Computed values

GaVC2 (P3m1), -2.25% uniaxial strain along [0001]
functional: MACE-MPA-0+D3(BJ) (machine-learned potential)
V/N: 11.6 A^3/atom

GeSi4C5 (I-4m2), +0.8% biaxial strain in the (001) plane
functional: GGA-PBE
V/N: 10.9 A^3/atom

Mo, at 8 GPa
functional: r²SCAN
average DOS within approximately ±0.2 eV of the Fermi level: 0.562 states/eV per atom
mean Fermi velocity ⟨v_F⟩: 8.539 10⁵ m/s

Sr3HfF10 (Pmmm)
functional: SevenNet-0 (machine-learned potential)
V/N: 13.9 A^3/atom

CaCu2Si2 (I4/mmm)
functional: LAK
average DOS within approximately ±0.2 eV of the Fermi level: 0.295 states/eV per atom

Mo6GaAl (Pm-3)
functional: GGA-PBEsol
V/N: 14.9 A^3/atom

Cu2GeSTe2 (P3m1)
functional: PET-MAD-S 1.6 (machine-learned potential)
remark: without LO-TO splitting
ω_max(Γ): 208 cm⁻¹

NbMoV2O8 (Pmmm)
functional: vdW-DF-cx
average DOS within approximately ±0.4 eV of the Fermi level: 0.539 states/eV per atom
spin polarisation of the electronic states near the Fermi level: 54.97 %
highest spin magnetic moment among all atomic sites: 1.531 μ_B

CsCl-type LiAg, -2% uniaxial strain along [110]
functional: GGA-PBEsol
volumetric mass density: 6.364 g/cm³
mean distance to the closest neighbouring atom: 2.681 Å
shortest bond length from Ag to its first coordination sphere: 2.681 Å
longest center-to-vertex distance in the Ag coordination polyhedron: 2.700 Å
average transverse strain: 0.853 %
lab value: unstrained LiAg (CsCl type, Pm-3m): density = 5.99 g/cm³

Ga2AlN3 (Cm)
functional: PBE+D3(BJ)
remark: doubtful: it includes the strain energy of another functional's geometry
total-energy difference E − E(ordered Imm2): 3.058 meV/atom

EuPtGe3 (I4mm)
functional: PET-OMat-S (machine-learned potential)
V/N: 20.6 A^3/atom
lab value: volume = 20.05 Å³/atom (293 K, diffraction)

TiVGe2Si2 (F222), +1.6% uniaxial strain along [100]
functional: GGA-PBE
longest center-to-vertex distance in the Si coordination polyhedron: 2.844 Å
average transverse strain: -0.244 %

Al4PAs3 (Amm2)
functional: GGA-PBE
theoretical direct band gap: 1.457 eV

TiSi2O6 (C2)
functional: GGA-PBE
formation energy from the elements: -2.79 eV atom⁻¹

gamma-Zn3P2O8 (P21/c)
functional: PBE0@PBE
theoretical E_g: 6.46 eV

WMoSe4 (P-6m2)
functional: GLLB-SC
CBM effective mass: 0.51 m_e

SnSiO4 (Cmmm)
functional: GGA-PBEsol
Debye temperature Θ_D from the average sound velocity: 721.6 K

GaAl2Sb3 (P3m1), +2.4% biaxial strain in the (10-10) plane
functional: HSE03
theoretical direct band gap: 0.833 eV

TiPdSi2 (Pmn21), -0.5% uniaxial strain along [001]
functional: GGA-PBEsol
average DOS within approximately ±0.2 eV of the Fermi level: 0.423 states/eV per atom
strain energy: 0.275 meV/atom
applied uniaxial stress (σ > 0 for tension): -1.090 GPa

K2NaMnF6 (I4/mmm)
functional: GGA-PBE
a-axis lattice constant: 5.878 Å
lattice parameter c: 8.799 Å
volumetric mass density: 2.951 g/cm³
mean distance to the closest neighbouring atom: 2.185 Å
shortest bond length from Na to its first coordination sphere: 2.264 Å
longest center-to-vertex distance in the Na coordination polyhedron: 2.269 Å
lab value: a = 5.778, c = 8.577 Å (tetragonal distorted elpasolite)

InB3N3Sb (Pmm2)
functional: vdW-DF-C09
theoretical E_g: 0.00 eV

cubic PbTiO3 (Pm-3m), at 7.5 GPa
functional: MACE-MPA-0+D3(BJ) (machine-learned potential)
V/N: 11.9 A^3/atom
lab value: PbTiO3 (P4mm) at ambient pressure: volume = 12.66 Å³/atom (90 K, diffraction)

ZrWC (Ima2)
functional: GGA-PBEsol
volumetric mass density: 12.20 g/cm³
mean distance to the closest neighbouring atom: 2.391 Å
a-axis lattice constant: 5.137 Å
unit cell dimension b: 5.530 Å
lattice parameter c: 5.500 Å
mean bond length between the C site and its 10 nearest neighbours: 2.438 Å

In2AlSb3 (P3m1)
functional: GW (G0W0 from PBE)
theoretical direct band gap: 0.746 eV